Within LDA, CsNaMg₂As₂ (P4mm, #99) is found to have an electron band mass of 0.13 m_e.

Within PBEsol, NiLi₇ (Fm3̄m, #225) (same cell size and shape as NiAg₇) is found to have a net spin moment of 0.00 μB/atom.

Within optB88-vdW, Ti₂Ru₃Bi₂ (R3m, #160) is found to have a theoretical minimum direct band gap of 0.716 eV.

Within HSE03, Ti₄Cr (I4/m, #87) is found to have a theoretical energy gap of 0.00 eV.

GeHfO₄ (C222₁, #20) was studied in HSE06 (remark: doubtful), where its hole conductivity effective mass (directional harmonic mean) equals 2.653 m_e.

Within HSE06, Mn₂InSn (P4/mmm, #123) (remark: not the ground state; doubtful) is found to have a V/N of 21.0 Å³ per atom.

Within MS0, AgBC₄P₂N₂ (Cmm2, #35) (remark: doubtful) is found to have an electron band mass of 2.59 m_e.

Within MN12-SX, magnesium boronitride (P4/mmm, #123) (+1.6% equibiaxial strain in (001)) is found to have a theoretical energy gap of 1.17 eV.

zinc telluride (R3m, #160) was studied in PET-MAD-S 1.6 (machine-learned potential), where its average lattice thermal conductivity at 300 K equals 22.87 W/(m K), its lattice thermal conductivity perpendicular to the c axis at 300 K equals 23.90 W/(m K) and its isotropic average of the lattice thermal conductivity tensor at 300 K in the absence of isotopic disorder equals 23.91 W/(m K). As measured, ZnTe (F-43m) has a thermal conductivity of 18 W/(m K) (300 K). As measured, ZnTe (cubic, F-43m) has a thermal conductivity of 0.18 W/(cm K) (300 K).

Within PBEsol, KHS (P1) is found to have a V/N of 20.6 Å³ per atom.

KZn₂GaSe₄ (I4̄, #82) was studied in r²SCAN, where its V/N equals 26.7 Å³ per atom.

Within MS2, C54 titanium disilicide (Fddd, #70) ((010) biaxial strain, ε_∥ = +2%, ε_⊥ = 0) is found to have a theoretical energy gap of 0.00 eV. In the lab, unstrained TiSi2 (Fddd) shows a band gap of 0 eV (a metal, no gap).

HgHfI₆ (R3̄, #148) was studied in PBEsol, where its theoretical energy gap equals 0.78 eV.

V₂Pt₃Zn (P4/mmm, #123) (-1.5% strain applied along the [001] axis) was studied in HSE06 (remark: without LO-TO splitting), where its highest-frequency Γ mode without LO–TO splitting equals 316 1/cm.

NbPt₂ (Immm, #71) (+2% strain applied along the [010] axis) was studied in HSE06 (remark: without LO-TO splitting), where its highest-frequency Γ mode without LO–TO splitting equals 194 1/cm.

Within r²SCAN, Fe₂Al₃Ga (C2, #5) is found to have a V/N of 12.6 Å³ per atom.